DFT results

dolerophanite (Cu2SO5) by vdW-DF-C09 (remark: doubtful: it includes the strain energy of another functional's geometry) => formation energy -0.99 eV/atom; vs experiment: formation enthalpy = -917 kJ/mol (powder, 298.15 K, HCl solution calorimetry)
monoclinic Ba2Au6Tl5In (Pm) by TM (remark: doubtful: it includes the strain energy of another functional's geometry) => formation energy -0.29 eV/atom
cubic Mg2AuAg (Fm-3m) by HSE06 hybrid DFT (remark: doubtful: it includes the strain energy of another functional's geometry) => formation energy -0.43 eV/atom
monoclinic Y5CS5 (C2/m) by PET-OMat-S (machine-learned potential) => formation energy -1.84 eV/atom
tetragonal Hf2Ni2Sn (P42/mnm) by MACE-MPA-0 (machine-learned potential) => formation energy -0.57 eV/atom
chalcopyrite AgGaSe2 (I-42d) by HSE06 hybrid DFT => formation energy -0.59 eV/atom; vs experiment: formation enthalpy = -239.4 kJ/mol (298 K, EMF)
tetragonal NaAgGa2Se4 (I-4) by SOGGA => formation energy -0.56 eV/atom
orthorhombic BaCaAg2SeTeF2 (Imm2) by optB88-vdW (remark: doubtful: it includes the strain energy of another functional's geometry) => formation energy -2.19 eV/atom
orthorhombic Nb3Hf2VGeSi2 (Amm2) by GGA-PBEsol => formation energy -0.54 eV/atom
TaNb2W3 (P4/mmm) by SevenNet-l3i5 (machine-learned potential) => formation energy -0.11 eV/atom
orthorhombic ZrNbFe2AsP (Pmn21) by PET-OMat-S (machine-learned potential) => formation energy -0.78 eV/atom
Zr5Al3 (I4/mcm) by HSE06 hybrid DFT (remark: doubtful: it includes the strain energy of another functional's geometry) => formation energy -0.41 eV/atom; vs experiment: formation enthalpy = -384 kJ/mol (Knudsen effusion)
tetragonal ThNiSi (I41md) by r2SCAN meta-GGA => formation energy -0.84 eV/atom
tetragonal Ti3Mo2Zn (P4/mmm) by r2SCAN meta-GGA => formation energy -0.14 eV/atom
tetragonal Sr2Zr2Sb2OF2 (I4/mmm) by BLYP (remark: doubtful: it includes the strain energy of another functional's geometry) => formation energy -2.44 eV/atom
monoclinic Co3CuAl4 (P2/m) by MACE-MPA-0 (machine-learned potential) => formation energy -0.41 eV/atom
monoclinic CdHg6SeTe2S4 (Cm) by HSE06 hybrid DFT => formation energy -0.31 eV/atom
rhombohedral Co4Pt2Cu (R-3m) by r2SCAN meta-GGA (remark: doubtful: it includes the strain energy of another functional's geometry) => formation energy 0.05 eV/atom
monoclinic Bi3SeS3 (P21/m) by r2SCAN meta-GGA => formation energy -0.31 eV/atom
BSiGeP (P-4) by r2SCAN meta-GGA => formation energy -0.11 eV/atom
ε-Ti2N by r2SCAN meta-GGA => formation energy -1.48 eV/atom; vs experiment: formation enthalpy = -397.4 kJ/mol (handbook value quoted as experimental)
Hf3Cu4Si4 (Immm) by SOGGA11 (remark: doubtful: it includes the strain energy of another functional's geometry) => formation energy -0.40 eV/atom
trigonal Sr3Al2SnO9 (P-3m1) by DFT-LDA (remark: doubtful: it includes the strain energy of another functional's geometry) => formation energy -2.84 eV/atom
rhombohedral YInSe3 (R3m), nanosheet, 1L by rVV10 => formation energy -1.09 eV/atom
BaCaMg2P2H2 (Imma) by AM05 (remark: doubtful: it includes the strain energy of another functional's geometry) => formation energy -0.79 eV/atom
orthorhombic Sr2SnP2 (Cmc21) by HSE06 hybrid DFT => formation energy -0.88 eV/atom
In4Al4As5PSb2 (P1) by HSE06 hybrid DFT => formation energy -0.41 eV/atom
triclinic KRb3Al4As4O2 (P1) by HSE06 hybrid DFT => formation energy -1.24 eV/atom
Ti4Co16CuNi3 (P-43m) by PET-OMat-S (machine-learned potential) => formation energy -0.11 eV/atom
monoclinic Hf2MoWO10 (Pm) by DFT-LDA => formation energy -2.92 eV/atom
tetragonal ordered Hg0.6Zn0.4Te (I-4m2) by HSE06 hybrid DFT => formation energy -0.41 eV/atom
tetragonal ThPt2 (I4/mmm) by SOGGA => formation energy -1.16 eV/atom